Calculated properties

- LuNiC2 [P4/nmm]: PET-OMat-S (machine-learned potential) C44 63.32 GPa, ν (Hill average) 0.293, polycrystalline P-wave velocity 5.425 km/s, polycrystalline transverse sound velocity 2.936 km/s, Debye temperature from elastic constants 438.4 K; vs experiment: LuNiC2 (monoclinic CDW superstructure, Cm): Debye temperature 500 K (single crystal, calorimetric, low temperature specific heat)
- La2Au6Tl [P-3m1], same cell size and shape as La2Au6Al: DFT (r2SCAN) bulk elastic modulus 122 GPa
- As7PS12 [Pm]: rev-vdW-DF2 average electron effective mass 0.35 m_0
- TlPbSbBr6 [P312]: hybrid DFT (HSE06) calculated density 4.678 g/cm^3, average nearest-neighbour interatomic distance 2.903 angstrom, lattice parameter a 7.559 angstrom, lattice parameter c 7.265 angstrom, Pb-site bond length averaged over the 6 nearest neighbours 3.043 angstrom